DFT results

formula; symmetry; system; functional; result; lab value
BAlP₂; #115; -; GLLB-SC; hole mass (harmonic mean over directions) 0.343 m_e; -
c-boron nitride; -; +1% biaxial strain in the (111) plane; PBEsol on HSE06 bands + SOC; "electron mobility at 300 K (mean over directions) 977.7 cm²/(V s); electron mobility at 300 K (in the strained plane, on average) 954.3 cm²/(V s); electron mobility at 300 K (normal to the strained plane) 1024 cm²/(V s); hole mobility at 300 K (mean over directions) 347.4 cm²/(V s); hole mobility at 300 K (in the strained plane, on average) 219.9 cm²/(V s); hole mobility at 300 K (normal to the strained plane) 602.4 cm²/(V s)"; "BN (cubic, F-43m): hole mobility 500 cm²/(V s) (300 K, p-type, acceptor concentration 5e18 cm-3); unstrained BN (F-43m): electron mobility 825 cm²/(V s) (295 K, Hall mobility, Hall effect)"